Calculations on tantalum pentoxide (Ta2O5) in No. 55 (ε_[100] = -2%, uniaxial) with PET-OMAD-S+D3(BJ) (machine-learned potential) yield a volume of 16.5 Å³ per atom. In experiments on unstrained Ta2O5 (Pmmm), the volume is 12.73 Å³/atom (diffraction).